DFT results

- V3Cr3Ge2 [R32, #155]: PET-OMat-S (machine-learned potential) (remark: without LO-TO splitting) highest zone-center phonon frequency 302 cm⁻¹
- ZnLa5S8 [I-4, #82]: DFT (PBEsol) (remark: without LO-TO splitting) highest zone-center phonon frequency 280 cm⁻¹
- β-indium monoselenide [P6_3/mmc, #194]: rev-vdW-DF2 (remark: without LO-TO splitting) highest zone-center phonon frequency 219 cm⁻¹ [measured: highest zone-centre phonon = 227 cm⁻¹ (micro-Raman at room temperature)]
- FePd3 [I4/mmm, #139]: DFT (PBEsol) (remark: without LO-TO splitting) highest zone-center phonon frequency 225 cm⁻¹
- Cu2ZrS3 [P2_1/m, #11]: rVV10 (remark: without LO-TO splitting) highest zone-center phonon frequency 376 cm⁻¹
- Sn6Se5 [C2/m]: MACE-MPA-0 (machine-learned potential) (remark: without LO-TO splitting) highest zone-center phonon frequency 150 cm⁻¹
- Ti3AuIn2 [P4/mmm, #123]: DFT (PBEsol) (remark: without LO-TO splitting) highest zone-center phonon frequency 242 cm⁻¹
- Cd4ZnSTe4 [R3m, #160]: Stillinger-Weber (force field) (remark: without LO-TO splitting) highest zone-center phonon frequency 336 cm⁻¹
- Ni3In2Sn3 [R-3m, #166]: HISS (remark: without LO-TO splitting) highest zone-center phonon frequency 275 cm⁻¹
- Al3BNP3 [Cm]: DFT (PBEsol) (remark: without LO-TO splitting) highest zone-center phonon frequency 724 cm⁻¹
- Co2Pb5 [R-3m, #166]: DFT (PBEsol) (remark: without LO-TO splitting) highest zone-center phonon frequency 168 cm⁻¹
- HfAu4 [I4/m, #87]: hybrid DFT (HSE06) (remark: without LO-TO splitting) highest zone-center phonon frequency 139 cm⁻¹